Simulation summary

BLYP predicts that rock-salt CaSe (Fm-3m) has a TO phonon frequency at Γ of 154 1/cm. Measurements on CaSe (Fm-3m) find a zone-centre TO phonon of 168 cm⁻¹.

revPBE+D3 gives Gd2O3 (Ia-3) a volume of 15.7 Å³ per atom. As measured, it has a volume of 15.70 Å³/atom (diffraction).

HSEsol gives sillenite-type Bi12GeO20 a ΔEf of -1.25 eV atom⁻¹.

GGA-PBE gives CeIn3 (Pm-3m, #221) (remark: in its own antiferromagnetic order) a magnetic moment of 0.00 μB/atom.